Calculated properties

formula & space group & case & measured & functional & mean atomic volume [Å³ per atom] \\
\hline
NbMnSi & P$\bar{6}$2m, No. 189 & +1.5% biaxial strain in the (0001) plane & unstrained NbMnSi (P-62m): volume = 14.07 Å³/atom (diffraction) & DFT-PBEsol & 13.5 \\